Computed values

[HSE06] AgBaTe3V (#11), (010) surface, 8.5 Å film: maximum site-projected spin moment = 2.671 μ_B
[HSE06] FMnO3Sr2 (#129), (100) surface, 3.8 Å film (remark: not the ground state): maximum site-projected spin moment = 3.361 μ_B
[r²SCAN] Ni4O8Sr (#166): maximum site-projected spin moment = 1.670 μ_B
[HSE06] PtRh3 (#221), Fe atom occupying a Rh lattice site, 1 in 24: maximum site-projected spin moment = 3.766 μ_B
[HSE06] CoPt2Rh (#166), (11-20) surface, 9.4 Å film: maximum site-projected spin moment = 2.458 μ_B
[HSE06] Cs2F6Fe (#164), (11-20) surface, 6.1 Å film: maximum site-projected spin moment = 3.380 μ_B
[vdW-DF2] NiC4N2H8O4 (#12): maximum site-projected spin moment = 1.567 μ_B
[GGA-PBEsol] monoclinic Gd2O3 (C2/m): maximum site-projected spin moment = 6.776 μ_B
[rVV10] B2C8CuN8 (#12), two-dimensional structure, 2 layers: maximum site-projected spin moment = 0.699 μ_B
[GGA-PBEsol] CePd2Si2, (100)-oriented film, about 8 Å thick, with Sr for the outermost Ce: maximum site-projected spin moment = 0.279 μ_B
[vdW-DF-cx] F2MnO6S2 (#147): maximum site-projected spin moment = 4.527 μ_B
[r²SCAN] TlMnVCl6 (P312), (11-20) surface, 6.3 Å film: maximum site-projected spin moment = 4.409 μ_B
[HSE06] O4TiV, (010)-oriented film, about 8 Å thick ({100} on the underlying tetragonal axes), with Se for the outermost O: maximum site-projected spin moment = 0.840 μ_B
[HSE12] Mg2MnSe3 (#44), (100) surface, 4.2 Å film (remark: not the ground state): maximum site-projected spin moment = 4.535 μ_B
[PBEsol+U] CrF8Sc2 (#12), (110) surface, 15.3 Å film: maximum site-projected spin moment = 3.740 μ_B
[vdW-DF-cx] S4SnV (#14), (001) surface, 6.2 Å film: maximum site-projected spin moment = 0.937 μ_B
[mBEEF] CrS3Sb (#62), (001) surface, 6.3 Å film: maximum site-projected spin moment = 3.122 μ_B
[r²SCAN] BaFeRhAs2 (I-4m2), (100) surface, 4.0 Å film: maximum site-projected spin moment = 2.751 μ_B
[HSE06] Fe2BiSb3F16 (Cm): maximum site-projected spin moment = 3.633 μ_B, mixing energy relative to FeBi2F8 and FeSb2F8 in the C2/m structure = 9.009 meV per atom
[r²SCAN] CuTa2O6 (P-1), (001) surface, 5.9 Å film (remark: not the ground state): maximum site-projected spin moment = 0.709 μ_B
[GGA-PBEsol] O7SrV3 (#59): maximum site-projected spin moment = 0.736 μ_B
[LDA+U] FeO4S (#31) (remark: not the ground state): maximum site-projected spin moment = 3.801 μ_B [lab value: FeO4S (CrVO4 type, Cmcm): ordered moment = 4.1 μB (for Fe)]
[HSE06] TlFeBr3 (Pnma): maximum site-projected spin moment = 3.681 μ_B
[GGA-PBEsol] GaMoO3 (#15), (010) surface, 9.1 Å film (remark: not the ground state): maximum site-projected spin moment = 1.613 μ_B
[GGA-PBEsol] O3SrV (#11): maximum site-projected spin moment = 0.769 μ_B
[r²SCAN-L] FeRh2Se4 (#2): maximum site-projected spin moment = 3.076 μ_B
[rMS-RPBEl] ClKMoO5P (#129): maximum site-projected spin moment = 0.866 μ_B [lab value: ClKMoO5P (C2/m): ordered moment = 0.54 μB (for Mo, 1.5 K, neutron powder diffraction)]
[HSE06] CdCoOS, (100)-oriented film, about 11 Å thick (on the ordered crystal's own axes), with Zn for the outermost Cd (remark: doubtful: the cells may differ in a second way, such as a distortion that only some of them made, so their differences needn't come from the stated change): maximum site-projected spin moment = 2.526 μ_B
[PBEsol+SOC] O5TaV (#62), Ge atom occupying an O lattice site (site 3 of 4), 1 in 20 (remark: doubtful: differences from other cells or methods may come from unequal k-meshes, smearings or other settings): maximum site-projected spin moment = 1.579 μ_B
[B3LYP] AuBaF6Fe (#5): maximum site-projected spin moment = 4.294 μ_B
[HSE06] SmScO3 (Pnma): maximum site-projected spin moment = 4.881 μ_B
[TM] Ca3O5Si (#186), neutral Ca vacancy defect, 36-atom cell: maximum site-projected spin moment = 0.488 μ_B